DFT results

[GGA-PBEsol] Ag2InGaTe4 [I-42m], (100) facet, 6.3 Å film: calculated lowest direct bandgap = 0.943 eV [experimental value: AgGa0.5In0.5Te2 (alloy, I-42d): band gap 1.14 eV (film, optical absorption)]
[rVV10] InGeS3 [P-31m]: calculated lowest direct bandgap = 1.354 eV
[HSE06] K2Po [Fm-3m], (111) surface, 19.1 Å film: calculated lowest direct bandgap = 2.348 eV
[HSE06] KAuCl2 [C2/m], (100) facet, 4.1 Å film: calculated lowest direct bandgap = 5.417 eV
[HSE06+D3(BJ)] InSbO3 [R-3]: calculated lowest direct bandgap = 4.259 eV
[HSE06+D3(BJ)] InSbTe3 [Pnma], two-dimensional crystal, 3 layers: calculated lowest direct bandgap = 1.220 eV, harmonic average of the effective mass of holes over crystal directions = 0.376 m0
[HSE06] Sr2CdO3 [P-3m1], (10-10) facet, 6.1 Å film (remark: doubtful: the cells may differ in a second way, such as a distortion that only some of them made, so their differences needn't come from the stated change): calculated lowest direct bandgap = 2.856 eV
[HSE12s] KBiSSe [R3m]: calculated lowest direct bandgap = 2.309 eV
[HSE12s] Ba2MgAsSb, thin film exposing the (100) face, about 10 Å thick (on the ordered crystal's own axes), with Ca for the outermost Ba: calculated lowest direct bandgap = 1.318 eV
[HSE06] strontium selenate [P21/c]: calculated lowest direct bandgap = 6.067 eV
[HSE06] CdHg4Se3Te2 [Imm2], (100) facet, 4.5 Å film: calculated lowest direct bandgap = 1.837 eV
[HISS] CdZn4Se2Te3 [Cm], (010) facet, 6.3 Å film: calculated lowest direct bandgap = 2.893 eV